Ag6AuPd (P4/mmm, No. 123), biaxial ε∥ = -0.8%, (001) plane / r2SCAN / cell length a: 4.049 Å / c lattice constant: 8.252 Å / volumetric mass density: 11.67 g/cm³ / nearest-neighbor distance averaged over all atoms: 2.863 Å / shortest Pd–neighbor distance in the first coordination shell: 2.863 Å / largest Pd–ligand distance in the first coordination shell: 2.868 Å
SnPtMgLi (F-43m, No. 216) / MACE-MPA-0 (machine-learned potential) / Hill shear modulus: 34.14 GPa / VRH Young's modulus: 90.14 GPa / elastic tensor component C11: 102.9 GPa / elastic tensor component C12: 73.92 GPa / elastic tensor component C44: 59.79 GPa / VRH Poisson's ratio: 0.320
Hf2ZrBa3O9 (P4/mmm, No. 123), ε_[001] = -3%, uniaxial / PET-MAD-S 1.6+D3(BJ) (machine-learned potential) / volume per atom: 14.3 Å^3/atom
Ti3Hf2CN4 (R3m, No. 160), under +0.75% shear between [0001] and [1-100] / revTPSS / theoretical band gap: 0.00 eV
ScNbO4 (P-4m2), at 6 GPa / PBEsol / cell length a: 3.449 Å / c lattice constant: 5.072 Å / volumetric mass density: 5.556 g/cm³ / nearest-neighbor distance averaged over all atoms: 1.995 Å
ferroelectric NbLiO3 (R3c, No. 161) / PBE / enthalpy of formation: -2.59 eV atom⁻¹ [experiment: formation enthalpy -1342 kJ/mol (rhombohedral, powder, 298 K, oxide melt solution calorimetry with thermochemical cycle)]
Ni2OSBr2 (Pmm2, No. 25) / optB88-vdW / volume per atom: 18.3 Å^3/atom
Ge2BiGaS5 (P3m1) / rev-vdW-DF2 / volume per atom: 21.2 Å^3/atom